First-principles data

Within PBE, the MoNbAs2(10-10) surface (space group P-3m1) (14.4 Å thick) is found to have a vacuum work function of 4.57 eV.
HfMoN2 (space group P-6m2) was studied in PET-MAD-S 1.6 (machine-learned potential), where its elastic constant C44 equals 138.6 GPa, its polycrystalline Poisson's ratio ν (Hill average) equals 0.225, its polycrystalline longitudinal elastic wave velocity v_l equals 6.131 km/s, its transverse acoustic velocity v_T in polycrystalline form equals 3.653 km/s and its Θ_D (elastic) equals 543.8 K.
Within PBE+D3(BJ), a two-dimensional crystal of InNbP2Br2 (space group Pm) (2L) is found to have an energy of cleavage of 0.35 J m-2.
Within SevenNet-l3i5 (machine-learned potential), the arsenopyrite FeAsS(010) surface (5.6 Å thick) is found to have a surface energy σ of 1.01 J m-2.
A sheet of rhombohedral BiI3 (space group R-3) (1 layer) was studied in PBE+D3(BJ), where its E_vac − E_VBM equals 6.46 eV. In experiments on BiI3 (R-3), the ionisation energy is 6.3 eV (film, ultraviolet photoelectron spectroscopy).
Within WC, a two-dimensional crystal of W2MoTe3SSe2 (remark: doubtful) is found to have a CBM depth below vacuum of 3.65 eV.
VTiTaC3 (space group I4mm) was studied in PBEsol, where its DOS near E_F (about ±0.2 eV) equals 0.431 states/eV per atom.
Within HSE06@PBE, the (010) surface of orthorhombic ZnGeN2 (space group Pna21) (16.2 Å film) is found to have an E_vac − E_VBM of 6.96 eV.
Within r²SCAN, bcc Ta is found to have a DOS near E_F (about ±0.4 eV) of 1.243 states/eV per atom.
Within PET-OMat-S (machine-learned potential), the HfTa2C3(001) surface (space group Immm) (19.2 Å thick) is found to have a surface energy σ of 3.33 J m-2.
the GeSiO4(010) surface (space group Cmmm) (15.3 Å thick) was studied in r2SCAN+rVV10, where its E_vac − E_VBM equals 8.04 eV.
Within LDA, the neutral oxygen vacancy (VO) (next to 3 Mg and 1 Pt) in Mg2PtO4 (space group Imma) (28-atom host supercell, chemical potentials taken from the elemental phases) is found to have a formation energy of 4.40 eV.
Within rev-vdW-DF2, a two-dimensional crystal of ReAg2Cl6 (space group R-3) (2L) is found to have a ⟨d_NN⟩ of 2.414 Å, a distance between the outermost atomic planes of 8.361 Å and a mean interlayer d-spacing of 5.470 Å.
the CaF2-type NiSi2(111) surface (18.9 Å thick) was studied in LDA, where its vacuum work function equals 4.74 eV. As measured, NiSi2 (Fm-3m) has a work function of 5.03 eV.
Within PBEsol, a neutral Cu interstitial in NbFeSb (space group F-43m) (24-atom cell) is found to have a greatest distance moved by any host atom of 0.067 Å.
The (001) surface of CsGaS2-mC16 (space group C2/c) (13.8 Å film) was studied in SCAN, where its CBM depth below vacuum equals 2.47 eV.
the CdHgSe2(11-20) surface (space group P3m1) (8.7 Å thick) was studied in LDA (remark: doubtful: it includes the strain energy of another functional's geometry), where its surface energy σ equals 0.32 J m-2.
Within LDA, zinc at the boron position in cristobalite-type boron phosphate (space group No. 82) (Zn doping level: 20%) is found to have a total spin magnetic moment of the cell of 1 μB and a largest single-site spin moment (m_max) of 0.108 μB.
the Si3Ge2Sn(100) surface (space group Imm2) (4.1 Å slab, dangling bonds saturated with H) was studied in HSE06, where its CBM depth below vacuum equals 2.98 eV.
Within rSCAN, GeSi2C2Sn (space group I-4m2) is found to have a DOS near E_F (about ±0.4 eV) of 0.090 states/eV per atom.
A sheet of WSSe (space group P-3m1) (1 layer) was studied in HSE06@PBE, where its calculated minimum direct band gap equals 2.226 eV. In the lab, WSSe (alloy, P63/mmc) shows an optical gap of 1.77 eV (1 layer, micro-photoluminescence peak).
Be3ZnO4 (space group Amm2) was studied in MACE-MPA-0 (machine-learned potential), where its volume per atom equals 8.7 Å³/atom.
Within r²SCAN, a neutral N vacancy (site 4 of 4) in Hf8N5 (space group P-4m2) (26-atom cell) is found to have a DOS near E_F (about ±0.4 eV) of 0.403 states/eV per atom.
Within optB86b-vdW, GeBiSbTe4 (space group R3m) (remark: doubtful: it includes the strain energy of another functional's geometry) is found to have an E_f of -0.14 eV/atom.